Calculated properties

Compound & Symmetry & Method & Result & measured \\
\hline
TaNb$_{2}$O$_{3}$ & P4/mmm & r2SCAN meta-GGA & compression modulus 268 GPa & - \\
lithium telluride (Li$_{2}$Te) & P4/nmm & HSEsol & calculated band gap 2.63 eV & - \\
Hf$_{7}$Ti$_{5}$Sb$_{4}$As$_{2}$ & P$\bar{4}$m2 & r2SCAN meta-GGA & density 10.10 g/cm³; formation energy with respect to competing phases 33 meV per atom; E$_{coh}$ per atom 5.34 eV atom⁻¹; DOS at E$_{F}$ 0.57 per eV per atom & - \\
Ca$_{3}$Al$_{2}$Si$_{2}$ & Immm & r2SCAN meta-GGA & volume 24.5 A^3/atom & volume = 23.85 Å³/atom (diffraction) \\
U$_{2}$CoBiSb$_{3}$ & P$\bar{4}$m2 & r2SCAN+rVV10 & E$_{form}$ -0.44 eV atom⁻¹ & - \\
ScNiBe & Cmcm & r2SCAN meta-GGA & net spin moment 0.00 μB/atom & - \\
U3N4S & R-3m & r2SCAN meta-GGA & negative of the reaction energy with ice 1.09 eV per molecule & - \\
Ni2Se3S & R-3 & r2SCAN+rVV10 & shear elastic modulus 59.1 GPa; elastic modulus (E) 144 GPa & - \\
Ca$_{3}$Au$_{4}$Cd & Im$\bar{3}$m & r2SCAN meta-GGA & net spin moment 0.00 μB/atom & - \\
double perovskite Sr$_{2}$ScTaO$_{6}$ & P2$_{1}$/c & r2SCAN meta-GGA & energy liberated on incorporation of CO$_{2}$ 1.40 eV per molecule; first-step CO$_{2}$ uptake by mass 13.3 % & - \\
Ti3Co3BeB2 & P-62m & r2SCAN meta-GGA & density 6.16 g/cm³; E$_{coh}$ per atom 5.52 eV atom⁻¹; DOS at E$_{F}$ 0.365 per eV per atom & - \\
Rb$_{2}$KScAs$_{2}$O$_{6}$ & P$\bar{3}$m1 & r2SCAN meta-GGA & E$_{form}$ -2.15 eV atom⁻¹ & - \\